Simulation summary

* AgYS2 (R-3m), on the lattice of KYS2: GLLB-SC hole conductivity effective mass (directional harmonic mean) 0.613 m0
* ZnN4H8Br2 (C2/m, #12), ε_biax = +2% in the (001) plane: GLLB-SC (remark: doubtful) hole conductivity effective mass (directional harmonic mean) 1.570 m0
* Ba2WTeO8 (I-4, #82): GGA-PBEsol (remark: doubtful) hole conductivity effective mass (directional harmonic mean) 3.340 m0
* NaLuTi2O6 (Amm2, #38): PBEsol+U hole conductivity effective mass (directional harmonic mean) 1.471 m0
* Sr2TiSnO6 (I4/m, #87): GGA-PBE (remark: doubtful) hole conductivity effective mass (directional harmonic mean) 1.728 m0
* Y3Sc2InN6 (P2/m): r²SCAN hole conductivity effective mass (directional harmonic mean) 0.432 m0
* Sr2ScNbO6 (P4/mmm, #123): DFT-LDA hole conductivity effective mass (directional harmonic mean) 1.492 m0
* 2H-WS2: optB88-vdW hole conductivity effective mass (directional harmonic mean) 0.689 m0, polycrystalline shear modulus in the Voigt-Reuss-Hill approximation 39.85 GPa, Hill-averaged Young's modulus 98.01 GPa, single-crystal elastic constant C11 239.8 GPa, single-crystal elastic constant C12 57.08 GPa [lab value: WS2 (P63/mmc): Young's modulus 302.4 GPa (monolayer); WS2 (single layer, P63/mmc): hole mass 0.39 m_e (monolayer, film, 300 K, parabolic fit of ARPES bands)]
* Ta2O5 (C2/m, #12), ε_biax = +2% in the (100) plane: optB86b-vdW hole conductivity effective mass (directional harmonic mean) 1.317 m0
* guanajuatite (Bi2Se3): RPBE (remark: doubtful) hole conductivity effective mass (directional harmonic mean) 0.752 m0 [lab value: Bi2Se3 (R-3m): hole mass 0.25 m_e (density-of-states, from transport)]
* Y2Ga2AlInN6 (P1, #1), uniaxial [001] strain of +1.5%, laterally clamped: DFT-LDA hole conductivity effective mass (directional harmonic mean) 1.605 m0, strain energy per atom 2.069 meV/atom, σ_uniaxial (tensile > 0) 3.510 GPa
* Ba2NF (P-3m1): GGA-PBEsol hole conductivity effective mass (directional harmonic mean) 1.949 m0